Calculations on NaCsGeF₆ (space group F4̄3m) with PBE yield an electron effective mass of 0.67 m₀.

With PBE+D3(BJ), we obtain for BiSb₃Se₂Te₄ (space group Cm) a distance from antimony to the closest atom in its first coordination shell of 2.805 angstrom and a longest Sb–neighbour distance in the first coordination sphere of 3.124 angstrom.

With PBEsol, we obtain for SiGe (space group Cm) a formation energy per atom of 0.01 eV per atom.

With MACE-MPA-0 (machine-learned potential), we obtain for HfNbC₂ (space group Fd3̄m) a K_0 of 305 GPa.

With PBEsol, we obtain for monoclinic yttrium(III) oxide a crystal density of 5.563 g/cm^3, an average distance from each atom to its closest neighbor of 2.221 angstrom, a length of lattice vector a of 13.83 angstrom, a lattice parameter b of 3.471 angstrom, a unit-cell parameter c of 8.558 angstrom and a lattice parameter β (conventional cell) of 100.2 deg. Measurements on Y2O3 (C2/m) find a density of 5.41 g/cm³ (monoclinic, theoretical (X-ray) density) and a = 13.892, b = 3.494, c = 8.614 Å (synchrotron powder XRD, on the paper's own axes).

Calculations on BaSrHf₂O₆ (space group P4/mmm) ([001], [110] shear strain component = +2.25%) with LDA (remark: doubtful: the result may have an error that comes from the set-up or the analysis) yield an electron effective mass of 0.45 m₀.

Calculations on ordered Zr₀.₆Ti₀.₄N (space group C2/m) ([001], [010] shear strain component = +6.75%) with MACE-MPA-0 (machine-learned potential) yield an E_strained − E_unstrained of 22.49 meV/atom and a τ of 9.628 GPa.

With HSE06@PBE, we obtain for HfZr3O8 (space group P-4m2) a theoretical E_g (direct) of 6.234 eV.

Calculations on ZrTa₂Nb₃N₆ (space group Cm) (-0.75% [001] uniaxial strain) with PBEsol yield a longest Nb–neighbour distance in the first coordination sphere of 2.232 angstrom and a mean transverse strain ε_trans of 0.191 %.

Calculations on LiAg₂Al (space group Fm3̄m) with PBEsol yield an elastic Debye temperature θ_D of 315.3 K.

Calculations on W₂CrO₉ (space group Cmmm) with PET-OMat-S (machine-learned potential) yield a K_0 of 122 GPa.

With r2SCAN, we obtain for SrCaNb₂O₆ (space group P4/mmm) a D(E) averaged from about 0.2 eV below to about 0.2 eV above E_F of 0.233 states/eV per atom.

With PBEsol, we obtain for PbSnSe2 (space group R-3m) a crystal density of 7.341 g/cm^3, an average distance from each atom to its closest neighbor of 2.997 angstrom, a length of lattice vector a of 4.260 angstrom, a unit-cell parameter c of 20.89 angstrom and a mean distance d_avg of the 6 nearest atoms from the Se site of 3.014 angstrom.

With WC, we obtain for RuCoNi (space group I4mm) a D(E) averaged from about 0.2 eV below to about 0.2 eV above E_F of 1.458 states/eV per atom, a mean magnitude of the group velocity on the Fermi surface of 2.918 10⁵ m/s, a spin polarisation in the vicinity of the Fermi level of -3.72 % and a largest atomic spin magnetic moment of 0.760 Bohr magnetons.

Calculations on ZnGeCS (space group Pmm2) with PBE yield a minimum optical phonon frequency ω_min at the Γ point (imaginary modes negative) of 128.9 1/cm.

Calculations on RuCo (space group R3̄m) with PBE (remark: not the ground state) yield a formation energy per atom of 0.21 eV per atom.